Benchmark for ZnP2O6 (C2/c)

Volume
- calculated, DFT (PBEsol): 11.42 Å³/atom
- calculated, PET-OMat-S (machine-learned potential): 11.96 Å³/atom
- calculated, MACE-MPA-0 (machine-learned potential): 12.08 Å³/atom
- calculated, SevenNet-l3i5+D3(BJ) (machine-learned potential): 11.55 Å³/atom
- calculated, RPBE: 12.36 Å³/atom
- calculated, SevenNet-0+D3(BJ) (machine-learned potential): 11.54 Å³/atom
- calculated, DFT (PBE): 12.03 Å³/atom
- calculated, DFT-LDA: 11.01 Å³/atom
- experiment: 11.31 Å³/atom (diffraction)